DFT results

Experimentally, unstrained Pu2O2S (P-3m1) has a volume of 18.13 Å³/atom (diffraction). With HSE06, we obtain for Pu₂O₂S (P3̄m1, trigonal) (+2.4% uniaxial deformation along [0001]) an average volume per atom of 18.4 Å³ per atom.
Calculations on WMo₂SiN₂ (P4mm, tetragonal) with PBEsol yield a formation energy per atom of -0.26 eV/atom.
Calculations on BaCoSe₂O₈ (R3̄, rhombohedral) (moments aligned in the same direction) with B1WC yield a total magnetic moment per atom of 0.25 μ_B/atom.
Calculations on Mg₂Cd₆S₅Se₃ (P3m1, trigonal) with PET-OMat-S (machine-learned potential) (remark: without LO-TO splitting) yield a highest-frequency Γ mode without LO–TO splitting of 357 cm-1.